DFT results

crystal, space group, case, theory, remark, cell volume per atom [A^3/atom], measured
trigonal TaSn₂Pt₂Se₁₀, P3̄m1, +0.8% strain applied along the [11̄00] axis, HSE06+D3(BJ), -, 22, -
tetragonal IrRh₂Pt₁₂, I4/m, under 20 GPa pressure, DFT-PBEsol, -, 14, -
Al8C2S7O, Cm, -1.5% biaxial strain in the (010) plane, DFT-PBEsol, -, 18, -
trigonal ordered Sr₀.₂₅Ca₀.₇₅Ag, P3m1, -, r2SCAN+rVV10, -, 32, -
triclinic MgCdHg₂Se₄, P1̄, +1.2% biaxial strain parallel to (010), PET-MAD-S 1.6 (machine-learned potential), -, 28, -
HfZr2PtSe8, P2/m, -, DFT (LDA), -, 23, -
tetragonal Hf₃Ru₂Ni, I4/mmm, ordered I4/mmm structure with 67% unlike-atom pairs, MACE-MPA-0 (machine-learned potential), -, 17, -
triclinic C₁₀H₈ClN₃, P1̄, -, DFT (LDA), -, 9, "volume = 10.36 Å³/atom (100 K, diffraction)"
ZrSnS4, P-4m2, -, vdW-DF2, -, 26, -
hexagonal La₂GaAl₂Ge, P6̄m2, -, PET-MAD-S 1.6 (machine-learned potential), -, 24, -
monoclinic Cu₄ZnCdGe₂S₂Se₆, Cm, under 3 GPa pressure, CHGNet 0.3.0 (machine-learned potential), -, 21, -
tetragonal GaVO₄, I4₁/a, -, DFT-PBEsol, doubtful: a label or description may not fit the structure that was computed, 12, -
orthorhombic Li₂Al₂SeS₃, Amm2, ordered P1 structure with 50% unlike-atom pairs, PET-OMAD-S (machine-learned potential), -, 20, -
monoclinic CuAlSTe, C2, -, MACE-MPA-0 (machine-learned potential), -, 23, -
rhombohedral AuSbO₂, R3̄m, -3% biaxial strain parallel to (0001), DFT-PBEsol, -, 17, -
hexagonal delafossite ScCuO₂, -, -, DFT (r2SCAN), -, 13, "volume = 12.78 Å³/atom (11 K, diffraction)"